Calculated properties

[DFT-LDA] LaAgO₂ (space group #194), under an applied pressure of 10 GPa: calculated band gap = 2.84 eV
[DFT (PBE)] Li₄ZrS₃O (space group #36) (remark: doubtful): conduction-band effective mass = 1.79 mₑ
[MACE-MPA-0 (machine-learned potential)] MoAl3 (space group I4/mmm): enthalpy of formation = -0.32 eV per atom
[r2SCAN meta-GGA] SnSi₃C₄ (space group #215), uniaxial [111] strain of +1.6%: lowest q = 0 optical phonon frequency ν_opt (minus sign if imaginary) = 227.0 1/cm, mean high-frequency relative permittivity = 7.386, long-wavelength index of refraction (isotropic average) = 2.718
[optB88-vdW] WMoSe₄ (space group #187), (0001) biaxial strain, ε = +2.25%: lowest q = 0 optical phonon frequency ν_opt (minus sign if imaginary) = 21.15 1/cm
[DFT (PBEsol)] LiAuCu (space group #74): density of states within about 0.2 eV of the Fermi energy = 0.280 states/eV per atom
[DFT (PBE)] CuAgNiGa (space group #216): atomic volume = 13.8 Å3/atom
[r2SCAN meta-GGA] Ba₄Mg₂In₂Si₃Ge (space group #42): atomic volume = 31.0 Å3/atom
[DFT (PBEsol)] LiNbO3-type zinc tin trioxide (space group #161), uniaxial [11-20] strain of -1%: conduction-band effective mass = 0.19 mₑ
[PBE0] Lu₄PN₃ (space group #221): calculated direct gap Eg,dir = 0.602 eV
[SevenNet-l3i5 (machine-learned potential)] CdMnO2 (space group R-3m) (remark: without LO-TO splitting): highest optical phonon frequency at Γ = 411 1/cm
[PET-OMAD-S (machine-learned potential)] Ta2W3C2N3 (space group P3m1): atomic volume = 10.4 Å3/atom
[MACE-MPA-0 (machine-learned potential)] Gd₂GaAlO₆ (space group #8): atomic volume = 13.7 Å3/atom
[SevenNet-l3i5 (machine-learned potential)] 4H-stannic selenide (space group #186) (remark: doubtful: it includes the strain energy of another functional's geometry): enthalpy of formation = -0.31 eV per atom; vs measured: SnSe2 (P-3m1): formation enthalpy -124.7 kJ/mol (298 K)
[PET-OMAD-S (machine-learned potential)] B2 WMo, uniaxial [111] strain of -1.5% (remark: without LO-TO splitting): highest optical phonon frequency at Γ = 189 1/cm
[DFT (PBE)] elemental tantalum (Ta) (space group #229): K0 = 203 GPa; vs measured: bulk modulus 197.8 GPa (polycrystal, ultrasonic interferometry with X-ray diffraction to 12 GPa)
[r2SCAN meta-GGA] VSnS₄ (space group #65): density of states within about 0.2 eV of the Fermi energy = 0.277 states/eV per atom, spin polarization around the Fermi energy = 69.58 %, largest on-site spin moment = 1.322 μ_B
[PW91] Tl₃Al (space group #187), under an applied pressure of 2 GPa: Fermi-surface average of vF = 9.040 10⁵ m/s
[SCAN] ilmenite-type SnMnO₃ (remark: not the ground state): calculated band gap = 0.36 eV
[DFT (PBE)] SnGeSiN₄ (space group #6): conduction-band effective mass = 0.27 mₑ
[DFT-LDA] InGa₃N₄ (space group #8), (100) biaxial strain, ε = +1.5%: calculated band gap = 1.13 eV; vs measured: In0.25Ga0.75N (alloy, wurtzite, P63mc): band gap 2.71 eV (film, spectroscopic ellipsometry)
[PET-OMat-S (machine-learned potential)] CrHfN₂ (space group #123): atomic volume = 10.6 Å3/atom
[DFT-LDA] La₂MnCoSi₂ (space group #115), (001) biaxial strain, ε = +2%: density of states within about 0.2 eV of the Fermi energy = 0.902 states/eV per atom, largest on-site spin moment = 0.000 μ_B
[DFT-LDA] SnCdSeTe (space group R3m): density of states within about 0.2 eV of the Fermi energy = 0.159 states/eV per atom, Fermi-surface average of vF = 4.703 10⁵ m/s, Voigt–Reuss–Hill shear modulus = 23.19 GPa, Young's modulus E in the Hill approximation = 61.50 GPa, C11 = 91.88 GPa, C12 = 43.25 GPa